Computed values

Task: estimate the PBE result for LiH<sub>2</sub>N (P4<sub>2</sub>/ncm).
Answer: effective mass of electrons 0.53 mₑ

Q: What does r2SCAN give for SiGe (Pm)?
A: The bulk modulus B is 86 GPa.

Q: What does r2SCAN give for cubic Li<sub>3</sub>Bi (-1.5% strain applied along the [111] axis)?
A: The lowest zone-center optical phonon frequency (negative if imaginary) is 156.3 cm-1.

Task: estimate the PW91 result for a 2D sheet of Cu<sub>2</sub>WS<sub>2</sub>Se<sub>2</sub> (isotropic in-plane strain of -0.8%) (remark: doubtful).
Answer: ionization energy 5.5 eV

Q: What does PBEsol give for PrZn<sub>5</sub> (P6/mmm)?
A: The spin polarization around the Fermi energy is 78.84 % and the largest on-site spin moment is 2.425 Bohr magnetons.

Task: estimate the PBE result for Ti<sub>2</sub>Ga (P6<sub>3</sub>/mmc) (+1% strain applied along the [11-20] axis).
Answer: average DOS within approximately ±0.2 eV of the Fermi level 1.213 states/eV per atom, E(ε) − E(0) 0.787 meV per atom and stress along the uniaxial loading direction (positive for tension) 1.597 GPa

Task: estimate the PBEsol result for CuCoAl2 (P4/mmm).
Answer: average DOS within approximately ±0.2 eV of the Fermi level 0.467 states/eV per atom, average electron speed at the Fermi level 4.732 10⁵ m/s, spin polarization around the Fermi energy 4.77 % and largest on-site spin moment 0.285 Bohr magnetons

Q: What does PBEsol give for MgAl (R-3m)?
A: The lowest zone-center optical phonon frequency (negative if imaginary) is 152.6 cm-1.

Q: What does AM05 give for Ga<sub>2</sub>O<sub>2</sub>Se (I4/mmm)?
A: The average DOS within approximately ±0.2 eV of the Fermi level is 0.192 states/eV per atom.

Task: estimate the PBE result for SrAl2HfO6 (Imm2) (+1.6% biaxial strain in the (001) plane).
Answer: effective mass of electrons 1.25 mₑ

Task: estimate the LDA result for W3MoSe6Te2 (P3m1) (-1.5% biaxial strain in the (0001) plane).
Answer: effective mass of electrons 0.46 mₑ

Q: What does r2SCAN give for Sr<sub>2</sub>NiTeO<sub>6</sub> (I4/m) (+0.5% strain applied along the [001] axis) (remark: not the ground state)?
A: The calculated band gap is 1.8 eV.
In the lab, unstrained Sr2NiTeO6 (C2/m) shows a band gap of 3.71 eV (powder, 298 K, diffuse reflectance).